periclase (magnesia), (110) surface, 6.0-Å-thick slab by LDA (VWN) -> theoretical band-gap energy 1.95 eV [expt.: bulk MgO (rock-salt, Fm-3m): band gap 7.8 eV (approximate)]
β-silicon nitride(0001) surface (P63/m), 7.2-Å-thick slab by HSE06@PBE -> theoretical band-gap energy 3.33 eV [expt.: bulk Si3N4 (amorphous): band gap 5.0 eV (approximate value)]
CoFe (P-6m2), (11-20) surface, 4.9 Å film by r²SCAN (remark: doubtful) -> theoretical band-gap energy 0.00 eV [expt.: bulk CoFe (phase not stated): band gap 0 eV (metallic, no gap)]
tetragonal silver(I) iodide (P4/nmm) by r2SCAN+rVV10 -> theoretical band-gap energy 1.60 eV [expt.: AgI (phase not stated): band gap 2.8 eV (298 K)]
2H-tungsten disulphide (P63/mmc) by PBE0@PBE -> theoretical band-gap energy 2.12 eV [expt.: band gap 1.35 eV (2H)]
PdNiSi2 (palladium nickel silicide) (P4mm), (110) surface, 9.1-Å-thick slab by GGA-PBE -> theoretical band-gap energy 0.00 eV
theta-aluminium oxide(100) surface, 5.8-Å-thick slab by MS2 -> theoretical band-gap energy 4.76 eV [expt.: bulk Al2O3 (θ, C2/m): band gap 7.4 eV]
MgZnCl4 (magnesium zinc chloride), 2D form by DFT-LDA -> theoretical band-gap energy 4.86 eV
chalcopyrite lithium selenogallate(110) surface, 6.2-Å-thick slab by HSE06@PBE -> theoretical band-gap energy 3.33 eV [expt.: bulk LiGaSe2 (I-42d): band gap 3.4 eV (powder, optical band gap)]
AgNO2 (silver nitrite) (Imm2), 2D form, layer count 2 by HSE06@PBE -> theoretical band-gap energy 2.65 eV
InAlO3 (Cc), (010) surface, 9.1 Å film by GGA-PBEsol -> theoretical band-gap energy 2.09 eV
wulfenite (PbMoO4) (I41/a), (001) surface, 9.0 Å film by HSE06@PBE -> theoretical band-gap energy 3.76 eV
Mn2CdSi (manganese cadmium silicide) (P4/mmm), (110) surface, 5.8-Å-thick slab by GGA-PBEsol -> theoretical band-gap energy 0.00 eV
SnGeS2 (Cm) by r2SCAN+rVV10 -> theoretical band-gap energy 0.28 eV
NaLiH2 (P4/mmm) by HSE -> theoretical band-gap energy 4.76 eV
orthorhombic lanthanum scandate(100) surface, 5.8-Å-thick slab by GGA-PBE -> theoretical band-gap energy 3.62 eV [expt.: bulk LaScO3 (Pnma): band gap 6.0 eV (onset of optical conductivity)]
LaLuAl2O6 (lanthanum lutetium aluminum oxide) (R3) by HSE06@PBE (remark: doubtful) -> theoretical band-gap energy 7.80 eV
Sb2Se2Te, 2D form by HSE -> theoretical band-gap energy 1.19 eV
Ga2SeS (R3m) by HSE06@PBE -> theoretical band-gap energy 1.81 eV
Na-Th compound NaTh3 (Pm-3m), (111) surface, 8.6-Å-thick slab by r2SCAN+SOC -> theoretical band-gap energy 0.00 eV
Ga4P2AsSb (Cm), (010) surface, 10.0 Å film by HSE06@PBE -> theoretical band-gap energy 1.30 eV
Pt-Ni compound PtNi3, thin (111)-oriented layer, ≈8 Å thick, Pt → Ge substitution at the outermost Pt sites by GGA-PBE -> theoretical band-gap energy 0.00 eV
Ir-Cu-Al compound IrCuAl2, thin (110)-oriented layer, ≈8 Å thick, Al → Ga substitution at the outermost Al sites by GGA-PBE -> theoretical band-gap energy 0.00 eV
ZnSiN2 (zinc silicon nitride) (R3m), (11-20) surface, 6.1-Å-thick slab by GGA-PBE -> theoretical band-gap energy 1.45 eV
CaBe2As2 (calcium beryllium arsenide) (C2/m) by PBE+D3 -> theoretical band-gap energy 0.62 eV
face-centered tetragonal indium(001) surface, 4.3-Å-thick slab by GGA-PBEsol -> theoretical band-gap energy 0.00 eV [expt.: bulk In (I4/mmm): band gap 0 eV (a metal, no gap)]
TaNbMoWAs8 (Cm) by DFT-LDA -> theoretical band-gap energy 0.00 eV
wurtzite CdTe (P63mc), (10-10) surface, 16.1 Å film by GLLB-SC -> theoretical band-gap energy 1.92 eV [expt.: CdTe (wurtzite, P63mc): band gap 1.53 eV (nanostructure, micro-photoluminescence)]
SnSiC2 (P-4m2) by B3LYP -> theoretical band-gap energy 2.59 eV
3C-aluminum nitride by GW (G₀W₀@PBEsol) -> theoretical band-gap energy 4.83 eV [expt.: band gap 5.4 eV (zincblende, indirect)]
2H-elemental silver(11-20) surface, 4.4-Å-thick slab by GGA-PBE -> theoretical band-gap energy 0.00 eV [expt.: bulk Ag (Fm-3m): band gap 0 eV (a metal, no gap)]
Al2In4As5P (P1) by GGA-PBEsol -> theoretical band-gap energy 0.28 eV